Compound; Space group; System; Method; Remark; Calculated smallest direct gap [eV]; observed
scandium nitride; P6_3/mmc; relaxed from the NiAs structure type; HSEsol; -; 0.994; ScN (rock-salt, Fm-3m): smallest direct gap = 2.1 eV
CuPt-ordered InGaP2; R3m; -; optB86b-vdW; -; 0.561; band gap = 1.85 eV (CuPt-ordered, 298 K, ordered alloy, smallest gap observed)
AlGaO3; R3c; -; LDA; -; 4.273; AlGaO3 (alloy, R-3c): band gap = 6.45 eV (film, XPS energy-loss onset)
MgZnO2; P3m1; -; r2SCAN; -; 2.314; MgZnO2 (alloy, P63mc): band gap = 4.5 eV (film)
wurtzite lithium chloride; -; uniaxial strain ε = +0.8% along [0001]; GW (G₀W₀@LDA); -; 8.825; unstrained LiCl (NaCl structure, Fm-3m): band gap = 9.5 eV (approximate value)
SnZnO2; P4mm; -; HSE06@PBE; -; 2.528; -
lead titanate; Amm2; -; PBEsol; -; 2.266; -
sinoite (disilicon dinitride oxide); -; -; PW91; -; 5.008; -
Zn5Se4Te; Imm2; -; PBEsol+D3(BJ); -; 0.889; -
lead zirconate; Pm-3m; with the lattice vectors of PbTiO3; PW91; -; 2.483; -
GeSiO4; Cmmm; -2.4% uniaxial strain along [001]; HSE06@PBE; -; 5.316; -
Ta3VO10; Pm; +1.2% biaxial strain in the (001) plane; HSE03; -; 2.875; -
Ge3Si; P3m1; -; HSE06; -; 0.558; -
hexagonal tungsten trioxide; P6/mmm; 1.5 GPa; r2SCAN; -; 1.753; WO3 (P21/c) at ambient pressure: smallest direct gap = 3.5 eV (direct optical gap, photoelectrochemical)
low cristobalite (silica); -; -; HSE06@PBE; -; 7.373; SiO2 (P42/mnm): optical gap = 8.75 eV (single crystal, 290 K, optical absorption threshold)
olivine-type Mg2SnS4; -; uniaxial strain ε = +1.2% along [010]; PBE; -; 2.089; unstrained Mg2SnS4 (orthorhombic, Pnma): band gap = 2.05 eV (approximate)
Ga3AlO6; Cm; -; r²SCAN+D3(BJ); -; 3.241; Al0.5Ga1.5O3 (alloy, monoclinic beta, C2/m): band gap = 5.15 eV (film, XPS energy loss onset)
lanthanum scandate; R-3c; 2 GPa; HSEsol; -; 5.797; LaScO3 (Pnma) at ambient pressure: band gap = 6.0 eV (onset of optical conductivity)
Sn3Si5; R3m; under biaxial strain of -2% in the (0001) plane; PBE; doubtful: the gap is so narrow that the bands may be crossed or inverted; 0.042; -
MgZn3O4; I-42m; under biaxial strain of +3% in the (001) plane; HSE06@PBE; -; 2.978; Mg0.25Zn0.75O (alloy, wurtzite, P63mc): band gap = 3.8 eV (film, 300 K, optical absorption)
ZnSnPAs; I212121; -; HSE06@PBE; -; 0.827; -
Sr2ZrPbO6; P4/mmm; -; HSE06; -; 2.364; -
Na2BiSbO6; R3; +2% biaxial strain parallel to (0001), zero out-of-plane strain; HSE06@PBE; -; 2.691; -
GeZrO4; P-4m2; -; GW (G₀W₀@PBE); -; 2.088; -
antiferrodistortive strontium titanate; -; -; mBJ; -; 2.849; band gap = 3.26 eV (perovskite, single crystal, 3 K, optical absorption)
BaSrZr2O6; Pmm2; -; PW91; -; 3.559; -
Al3B5N8; Imm2; 4.5 GPa; rev-vdW-DF2; -; 2.205; -
ZnTe; F-43m; -; GW (G₀W₀@PBEsol); -; 2.216; band gap = 2.25 eV (cubic, 300 K)
GeSi5C6; P3m1; 6 GPa; HSE06@PBE; -; 4.168; -
Si5GeN8; Pm; +3% biaxial strain parallel to (001), zero out-of-plane strain; TPSS; -; 3.872; -
willemite-II Si3N4; I-43d; -; LDA; -; 4.114; Si3N4 (cubic spinel, Fd-3m): band gap = 4.8 eV (powder, soft X-ray absorption and emission spectroscopy)
Hf2N2O; I4/mmm; 4.5 GPa; WC; -; 2.203; -